DFT results

* MgZn5SSe5 in Pm, no. 6: DD-r²SCANH calculated energy gap 3.1 eV
* Mg2Hg2Zn3Te7 in R3m, no. 160: DFT-PBEsol calculated energy gap 0.4 eV
* Ca3Cd2 in P-3m1, no. 164, lattice fixed to that of Ca3Ag2: DFT (LDA) calculated energy gap 0.0 eV
* InNbO4 in C2/m, no. 12: DD-RSH-CAM calculated energy gap 6.5 eV
* Lu2Rh2Sb in Immm, no. 71: DFT-HSE06 calculated energy gap 0.0 eV
* HgZn2CdSSe3 in Cm, no. 8, under biaxial strain of -1.5% in the (001) plane: r²SCANh calculated energy gap 1.3 eV
* Ru3Zr2Si in P-3m1, no. 164: DFT (LDA) calculated energy gap 0.0 eV
* GaAl3As2PSb in Pm, no. 6, ε_biax = +1% in the (001) plane, all other strains zero: M11 calculated energy gap 4.9 eV
* Ca3WO6 in P21/c, no. 14, applied [100]–[010] shear of +2.25%: DFT-HSE06 calculated energy gap 4.7 eV [experiment: unstrained Ca3WO6 (P21/c): band gap 3.6 eV (powder, diffuse reflectance)]
* LiBeN in P63/mmc, no. 194: DFT-PBEsol calculated energy gap 3.3 eV
* Sr2CaAu in P4mm, no. 99: MS-B86bl calculated energy gap 0.0 eV
* YMg3Pt4Sb4 in P-43m, no. 215: DFT-HSE06 calculated energy gap 0.0 eV
* CsBeAs in C2/m, no. 12: TASK calculated energy gap 2.7 eV
* Sn5SeTe4 in C2/m: DFT-HSE06 (remark: doubtful: the gap is so narrow that the bands may be crossed or inverted) calculated energy gap 0.1 eV
* InSnP in F-43m, no. 216: PBEsol+D3(BJ) calculated energy gap 0.0 eV
* HgZn4Te5 in R3m, no. 160: vdW-DF-C09 calculated energy gap 0.6 eV
* Mg4CuAg2 in R-3m: HSEsol+SOC calculated energy gap 0.0 eV
* BaSr in P-6m2, no. 187: DFT-PBEsol calculated energy gap 0.0 eV
* cooperite (PtS): GW (G₀W₀@r²SCAN) calculated energy gap 1.3 eV [experiment: optical gap 0.8 eV (tetragonal, B17, polycrystal)]
* Co2RhNi3Cd6 in Immm, no. 71: DFT-HSE06 calculated energy gap 0.0 eV
* Ba3Au2Zn2As4 in P-3m1, no. 164, ε_[1-100] = +1.5%, uniaxial: DFT-r2SCAN calculated energy gap 0.0 eV
* MgZrSiO5 in Cc, no. 9: DFT-HSE06 calculated energy gap 6.0 eV
* SrAl4O7 in C2/c, no. 15, under biaxial strain of -1% in the (001) plane: vdW-DF2 calculated energy gap 4.0 eV [experiment: SrAl4O7 (C2/c): optical gap 5.11 eV (powder, doped with 15% Dy3+, combustion synthesis, UV absorption)]
* In2SeS in R3m, no. 160: SCAN+rVV10 calculated energy gap 0.5 eV